Simulation summary

## HfPb9 (space group P4/mmm)
r2SCAN+rVV10 results
density: 11.68 g/cm³
energy above competing phases: 68 meV/atom
cohesive energy: 3.42 eV/atom
states at Fermi level: 0.53 per eV per atom

## Ba₂PtCu (space group P6₃/mmc), wavelength: 633, thickness: 10
DFT (PBEsol) results
chroma C*: 6
share of sunlight that a flat surface absorbs: 53 %
share of daylight that a film 10 nm thick passes: 42 %
width of the hyperbolic range of photon energy: 0.00 eV

## NaF (space group P42/mcm)
r2SCAN+rVV10 results
lowest optical vibration at Γ: 53 cm⁻¹
highest vibration at Γ, with the longitudinal shift: 429 cm⁻¹

## Y5Ga3 (space group C2/m)
DFT (r2SCAN) results
density: 5.17 g/cm³
energy above competing phases: 17 meV/atom
cohesive energy: 4.24 eV/atom
states at Fermi level: 0.70 per eV per atom

## CdGaSbS (space group R3m)
hybrid DFT (HSE06) results
computed band gap: 0.91 eV

## YAuO2 (space group R-3m)
hybrid DFT (HSE06) results
static dielectric constant: 10.6

## CsInF₄ (space group Amm2)
DFT (PBEsol) results
density: 4.40 g/cm³

## ZrRuTe (space group F-43m)
r2SCAN+rVV10 results
hole mass in the heaviest direction: 0.75 mₑ
holes' distance to the next band at their edge: 0.00 eV
electrons' least distance to the next band, among the states near their edge: 0.47 eV
holes' least distance to the next band, among the states near their edge: 0.00 eV
complexity factor of the electrons: 2.6

## ZnS₂O₄ (space group C2/c)
r2SCAN+rVV10 results
density: 3.58 g/cm³
energy above competing phases: 162 meV/atom
cohesive energy: 3.97 eV/atom

## orthorhombic Cu₂CdGeS₄
hybrid DFT (HSE06) results
computed band gap: 1.72 eV
measured: band gap 2.05 eV (orthorhombic wurtzite-like, quoted from earlier experiment)

## Ba₃SrNb₂O₉ (space group P3̄m1)
r2SCAN+rVV10 results
volume: 15.4 Å³ per atom
measured: Ba3SrNb2O9 (P63/mmc): volume 16.33 Å³/atom (diffraction)

## WMo₂Se₆ (space group P3m1)
r2SCAN+D4, averaged at 300 K results
mean hole mass: 1.08 mₑ

## ZrSCl₆ (space group P1̄)
r2SCAN+rVV10 results
formation energy: -1.42 eV per atom

## Sc₂ZrSi₂ (space group P4/mbm)
DFT (r2SCAN) results
largest atomic moment: 0.27 μB
magnetisation: 0.00 T
size of the spin polarisation at Fermi level: 0.0 %
lead of parallel spins over the best other order: -5 meV per magnetic atom

## LiTl₂ScCl₆ (space group R3̄)
r2SCAN+rVV10 results
volume: 24.4 Å³ per atom

## BaRhN (space group P4/mmm)
PBE+D3, from the Fermi surface results
mean plasma frequency: 4.98 eV

## 24R-SiC
hybrid DFT (HSE06) results
computed band gap: 2.61 eV
measured: band gap 2.73 eV (24-layer polytype, optical)

## Ca3PCl3 (space group Pm-3m)
hybrid DFT (HSE06) results
computed least direct gap: 2.75 eV

## Zr₂N (space group P4₂/mnm)
DFT (r2SCAN) results
volume: 16.1 Å³ per atom

## Cs₂KRhF₆ (space group Fm3̄m)
hybrid DFT (HSE06) results
computed band gap: 4.69 eV

## BaZnAsH (space group P4/nmm)
hybrid DFT (HSE06) results
computed band gap: 0.94 eV

## NaSnF3 (space group R3c)
DFT (r2SCAN) results
volume: 17.4 Å³ per atom

## CuIrO₂ (space group R3̄m)
hybrid DFT (HSE06) results
computed least direct gap: 2.98 eV

## YPd3H (space group P63/mmc)
DFT (r2SCAN) results
volume: 14.5 Å³ per atom